Computed values

Task: estimate the PBEsol result for Bi2S3 (P31c) (-1.6% biaxial strain in the (0001) plane).
Answer: hole effective mass (harmonic mean over directions) 0.449 m_e, strain energy per atom 3.005 meV atom⁻¹ and average in-plane normal stress (+ tensile, − compressive) -1.223 GPa

Q: What does rev-vdW-DF2 give for orthorhombic ZrS3 (Cmcm) (under uniaxial strain of +1.5% in the [001] direction, other dimensions fixed)?
A: The hole effective mass (harmonic mean over directions) is 2.041 m_e, the strain energy per atom is 1.958 meV atom⁻¹ and the axial stress under uniaxial loading (tensile positive) is 2.110 GPa.
Experimentally, unstrained ZrS3 (P21/m) has a hole mass of 0.87 m_e (along b, nano-ARPES).

Task: estimate the PBEsol result for spinel In2CdO4 (Fd-3m) (pressurized to 4 GPa) (remark: doubtful).
Answer: hole effective mass (harmonic mean over directions) 1.595 m_e

Q: What does PBEsol give for Mg4SnSe5 (R-3m)?
A: The hole effective mass (harmonic mean over directions) is 0.608 m_e.